Simulation summary

Formula  Space group  Case  Theory  Theoretical band-gap energy [eV]  lab value
InSe  #225  constrained to the InTe lattice  PBEsol+D3  0.00  unstrained InSe (phase not stated): band gap 1.3 eV (300 K)
AlSb  F-43m  -  GW (G₀W₀@PBE)  1.64  band gap 1.6 eV (sphalerite, 298 K)
Ga₃P₂Sb  #44  constrained to the In₃P₂Sb lattice  r²SCAN  0.00  Ga3P2Sb (alloy, F-43m): band gap 1.7 eV (film, spectroscopic ellipsometry)
CdPb₂S₂Se  #139  constrained to the MgPb₂S₂Se lattice  LDA  0.00  -
OsAl2  I4/mmm  -1% biaxial strain in the (110) plane  GW (G₀W₀@PBEsol)  0.88  -
rocksalt CaSe  #225  under an applied pressure of 6 GPa  r²SCAN  2.29  CaSe (NaCl type, Fm-3m) at ambient pressure: band gap 3.85 eV (single crystal, 2 K, indirect, X conduction band to Gamma valence band)
KAuF4  I4/mcm  -  LDA  2.16  -
ordered Si₀.₅Sn₀.₅  #187  -  HSE06@PBE  0.59  -